DFT results

We ran DFT (LDA) on AlGaP2 in P3m1 (uniaxially strained by +3% along [11-20]) and found that its energy relative to the unstrained structure is 7.113 meV per atom and its uniaxial stress (+ tensile, − compressive) is 3.783 GPa.

We ran OFR2 on CuS (copper(II) sulfide) in P63mc (biaxially strained by +1.2% in the (0001) plane) and found that its DOS near E_F (about ±0.4 eV) is 0.815 states/eV per atom.

When CaOF in C2/m is calculated with DFT (r2SCAN), the lowest zone-centre optic mode frequency (negative when imaginary) is 146.3 cm-1, the relative permittivity ε_r (electronic contribution, averaged over directions) is 2.575 and the polarization-averaged long-wavelength refractive index is 1.605.

We ran evGW@r2SCAN on NaCl-type strontium telluride and found that its computed band-gap energy is 3.46 eV. As measured, it has a smallest direct gap of 3.6 eV (optical spectroscopy).

When SnGaAlMgAs4 in I-4 (3 GPa) is calculated with N12, the lowest zone-centre optic mode frequency (negative when imaginary) is 69.53 cm-1.

We ran HSE12s on InFe2Ta in Fm-3m (remark: without LO-TO splitting) and found that its highest-frequency Γ mode without LO–TO splitting is 295 cm-1.

When In4Cu2Ni in R-3m (keeping the NiAu2In4 lattice) is calculated with MS1, the DOS near E_F (about ±0.2 eV) is 0.452 states/eV per atom.

When SnIr3Ti3Li3Si2 in Imm2 (biaxially strained by +1.5% in the (100) plane) is calculated with PET-OMAD-S (machine-learned potential), the energy relative to the unstrained structure is 5.648 meV per atom and the average in-plane stress (tensile positive) is 4.284 GPa.

We ran DFT (PBEsol) on NiLa2Te in R-3m (keeping the La2PtTe lattice) and found that its DOS near E_F (about ±0.2 eV) is 0.631 states/eV per atom and its avg. Fermi velocity v_F is 2.658 10⁵ m/s.

When Sn2Zn4TeSe5 in C2/m is calculated with DFT (r2SCAN), the lowest zone-centre optic mode frequency (negative when imaginary) is -36.41 cm-1.

We ran hybrid DFT (HSE06) on CdIr2Sn2 in P-3m1 and found that its average volume per atom is 19.2 Å³ per atom.

We ran DFT (LDA) on Sn2Ge4SeTe5 in P3m1 (remark: doubtful: it includes the strain energy of another functional's geometry) and found that its formation energy per atom is -0.17 eV atom⁻¹.

We ran DFT (PBEsol) on Sn2WNb5 in P-4m2 (remark: doubtful) and found that its resistivity ρ at 300 K is 159.6 μΩ cm.

We ran HSE12s on Ge3C in P-3m1 and found that its average volume per atom is 17.0 Å³ per atom.

We ran BEEF-vdW on Y3SiC in Pm-3m and found that its average volume per atom is 22.0 Å³ per atom.

When Al2Ir3Ta in P4/mmm is calculated with DFT (PBEsol), the resistivity ρ at 300 K is 5.6 μΩ cm.